We ran GAM on IrRu₈ intermetallic in I4/mmm and found that its volume is 13.8 Å3/atom.
When SnSeO in P31 (+0.5% biaxial strain in the (0001) plane) is calculated with r2SCAN meta-GGA, the volume is 25.5 Å3/atom.
When Ir7Al3 in C2/m is calculated with MACE-MPA-0 (machine-learned potential), the volume is 14.2 Å3/atom.
We ran PET-OMAD-S (machine-learned potential) on ordered Sr₀.₅Ca₀.₅Y₂O₄ in Amm2 (biaxial ε_∥ = -1.2%, (001) plane) and found that its volume is 14.0 Å3/atom.
We ran PET-OMAD-S (machine-learned potential) on CuCd2ScTe4 in Ama2 and found that its volume is 31.8 Å3/atom.
When ordered LaNiSn₀.₅Si₀.₅As in P4mm (biaxial ε_∥ = -1%, (001) plane) is calculated with HSE06 hybrid DFT, the volume is 21.3 Å3/atom.
We ran DFT (PBEsol) on MgCd₂SnO₄ (magnesium cadmium tin oxide) in Imm2 (under 20 GPa) and found that its volume is 11.7 Å3/atom.
When C₁₄H₈S₆ in P2₁/c (under 2 GPa) is calculated with HSE06+D3(BJ), the volume is 11.4 Å3/atom. When C14H8S6 (P21/c) at ambient pressure is measured, the volume is 13.42 Å³/atom (298 K, diffraction).
We ran PET-OMat-S (machine-learned potential) on Au2InSb in P21/m (P21/m order with 60% unlike pairs) and found that its volume is 22.7 Å3/atom.
We ran DFT (PBEsol) on Ti₄MnAu₃ intermetallic in P4/mmm and found that its volume is 15.5 Å3/atom.
We ran DFT (PBEsol) on ordered YP₀.₈Sb₀.₂ in R-3m and found that its volume is 23.2 Å3/atom.
We ran PET-OMAD-S (machine-learned potential) on Cs₂H₆Si in Fm-3m (+1% uniaxial deformation along [001]) and found that its volume is 16.3 Å3/atom.
We ran CHGNet 0.3.0 (machine-learned potential) on MnP-type AsMo in Pnma and found that its volume is 16.6 Å3/atom.
When NbTe₂ (niobium telluride) in P-6m2 (-3% uniaxial deformation along [1-100]) is calculated with HSE06+D3(BJ), the volume is 23.6 Å3/atom. In experiments on unstrained NbTe2 (C2/m), the volume is 26.20 Å³/atom (diffraction).
When Hf3Ti2In3 in Immm is calculated with HSE06 hybrid DFT, the volume is 20.5 Å3/atom.
We ran SevenNet-0 (machine-learned potential) on Mg₃Hg₄Se₇ (magnesium mercury selenide) in R3m (ordered R3m structure with 14% unlike-atom pairs) and found that its volume is 29.2 Å3/atom.
When C₄MoSi₃ in Pmm2 (Pm configuration) is calculated with DFT (PBEsol), the volume is 11.0 Å3/atom.
We ran DFT (PBEsol) on wolframite-type MgWO4 in P2/c and found that its volume is 11.0 Å3/atom. When MgWO4 (P2/c) is measured, the volume is 10.98 Å³/atom (diffraction).
When Ti₂NbVSi₄ (titanium niobium vanadium silicide) in Pmmm (biaxial ε_∥ = -1.5%, (010) plane) is calculated with DFT (PBEsol), the volume is 13.9 Å3/atom.
We ran PET-MAD-S 1.6 (machine-learned potential) on Ir7Ga in Fm-3m and found that its volume is 14.2 Å3/atom.
We ran r2SCAN meta-GGA on Sr₂PdLiAs₂ (strontium palladium lithium arsenide) in P-6m2 (+0.5% uniaxial deformation along [010]) and found that its volume is 23.7 Å3/atom.
We ran DFT-LDA on GeSb4STe6 in P-3m1 and found that its volume is 29.2 Å3/atom.
When ZnLuAlSe₄ (zinc lutetium aluminum selenide) in I-4 (under 4 GPa) is calculated with PET-OMAD-S (machine-learned potential), the volume is 21.5 Å3/atom.
When ordered In₀.₆Ga₀.₄As in I-4m2 is calculated with r2SCAN meta-GGA, the volume is 26.1 Å3/atom.
We ran r2SCAN meta-GGA on Ca₂ScRuO₆ (calcium scandium ruthenium oxide) in C2/m and found that its volume is 12.0 Å3/atom.
We ran HSE06 hybrid DFT on CdHfO₅Si in C2/c and found that its volume is 13.0 Å3/atom.
We ran r2SCAN meta-GGA on AgScInAl intermetallic in Pmmm and found that its volume is 19.3 Å3/atom.
When Fe3Pd5 in Cmmm (no spin) is calculated with r2SCAN meta-GGA, the volume is 13.2 Å3/atom.
We ran DFT (PBEsol) on Mg₄MnSe₄Te in I-4 and found that its volume is 27.0 Å3/atom.
When ordered CoGa₀.₇₅Al₀.₂₅ in R-3m is calculated with r2SCAN meta-GGA, the volume is 11.4 Å3/atom.
When In₂Ru intermetallic in P4/mmm is calculated with SevenNet-0 (machine-learned potential), the volume is 21.9 Å3/atom.
When Ni₅AlSe₂ (nickel aluminum selenide) in I4/mmm is calculated with r²SCAN+D3(BJ), the volume is 14.2 Å3/atom.